First-principles data

C16 Ta8 Ti7 W1 (P1̄), (103) surface by DFT-r2SCAN -> electron work function 3.61 eV
Cr1 F48 Se7 (R3̄) by HSE06+D3 -> volume per atom 14.6 Å^3/atom
Ga4As3P (P-43m), Zn on Ga's site by derived from HSE06 and from a hydrogen-like model (on r2SCAN's band mass) -> ΔE between dopant acceptor level E_A and nearest band edge 0.04 eV
Ge2 Ta1 Th1 (Pnma), (103) surface by r2SCAN+rVV10 -> surface energy γ 1.60 J/m^2
Na15Ba12PtAs16 (Cm) by r2SCAN+rVV10 -> formation energy -0.96 eV/atom
Br6 Li2 Re1 (R3̄), (101̄4) surface by r2SCAN+rVV10 -> surface energy γ 0.21 J/m^2
As2 Se2 Te1 (R3̄m) by DFT-HSE06 -> computed smallest direct gap 0.48 eV, computed band gap including spin-orbit coupling 0.41 eV [measured: As2 Se2 Te1 (amorphous): optical gap 1.0 eV (298 K, glass; edge at 15% transmission, 0.178 cm thick (absorption about 8 cm-1), optical transmission)]
Zr7Al3C9 (P63/mmc), no spin by DFT-r2SCAN -> computed bandgap energy 0.00 eV
Ba11 Cd1 O16 Sr4 (I4/mmm), (001) surface by DFT-r2SCAN -> surface energy γ 0.44 J/m^2
Cr1 F40 In8 Mg7 (P1̄) by DFT-r2SCAN (remark: the magnetic order is undecided) -> maximum local magnetic moment 3.07 μ_B, saturation magnetic polarisation J_s 0.06 T, energy gain of the FM state over the most stable alternative spin configuration 0.0 meV per magnetic atom
Ge1 Na2 O3 (Cmc2₁) by DFT-r2SCAN -> bulk elastic modulus 61 GPa
Ba8 Pt5 (Amm2) by r2SCAN+rVV10 -> formation energy -0.70 eV/atom
C1 N2 Zr6 (C2/m), (131) surface by DFT-r2SCAN -> surface energy γ 1.74 J/m^2
Cu2 Ge1 S2 Te1 (Cc) by r2SCAN+rVV10 -> computed bandgap energy 0.08 eV
V5C2 (P-1), no spin by DFT-r2SCAN -> formation energy -0.44 eV/atom
anti-Ruddlesden-Popper Sr₄P₂O (I4/mmm) by r2SCAN+rVV10 -> acceptor ionisation energy in the hydrogen-like model 53.8 meV, acceptor Bohr radius 4.4 Å, hydrogenic donor binding energy 5.7 meV, effective donor Bohr radius a_D 38.1 Å, effective static dielectric constant seen by a point charge 32.4
Ag7 Cu1 Nb4 O24 Ta4 (I4mm), (211) surface by DFT-r2SCAN (remark: perhaps lowered by a distortion) -> surface energy γ 0.95 J/m^2
AgMn4O8 (Cm) by DFT-HSE06 -> magnetic moment per atom 0.08 μ_B/atom
chalcopyrite CuAlSe₂ by DD-r2SCANH with spin-orbit coupling -> computed bandgap energy 2.54 eV [measured: band gap 2.67 eV (chalcopyrite, 298 K)]
Pd3 Zr7 (P6₃mc) by DFT-r2SCAN -> bulk elastic modulus 87 GPa
Cu1 Na1 Pt1 (Imma) by r2SCAN+rVV10 -> formation energy -0.21 eV/atom
ordered Hf₁.₅Zr₀.₅C (R3̄m), single fluorine impurity atom by DFT-r2SCAN -> ΔH_sol(F on C site) -3.00 eV, ΔH_sol(F on C site) at saturation 2.07 eV, volume change per F atom substituting for C -1.2 Å³
ordered ZnSe₀.₈S₀.₂ (R3m) by an optimally tuned hybrid with spin-orbit coupling -> computed bandgap energy 3.04 eV [measured: ZnSe0.8S0.2 (P63mc): band gap 2.84 eV (nanostructure, UV-vis absorption edge)]
Au8 Ga1 (Immm) by DFT-r2SCAN -> formation energy -0.02 eV/atom
Cs3Au2 (Pnma) by DFT-r2SCAN -> bulk elastic modulus 9 GPa
Cl1 Cr1 I2 (C2/m) by r2SCAN+rVV10 -> formation energy -0.94 eV/atom
Cu2 S1 Si1 Te3 Zn1 (P1) by DFT-HSE06 -> computed smallest direct gap 1.64 eV
Y2HgTe (Cmcm) by r2SCAN+rVV10 -> volume per atom 27.5 Å^3/atom
Cu9 La3 Pd2 (Immm), (123) surface by DFT-r2SCAN (remark: on (123), with the saddle 0.57 eV below the gas) -> energy barrier for dissociating gaseous H₂S on the surface (r²SCAN) 0.00 eV
Ge1 Sc1 V1 (I4/mmm), (001) surface by DFT-PBEsol -> electron work function 2.96 eV
Bi8 Lu7 O32 Zr1 (I222) by B3LYP (remark: with spin-orbit coupling) -> energy relative to competing phases 91 meV atom⁻¹
Cu1 Hf6 N4 (R3̄m), neutral vacant N site (Vac_N) by DFT-r2SCAN -> vacancy-induced Δμ_tot 0.00 μ_B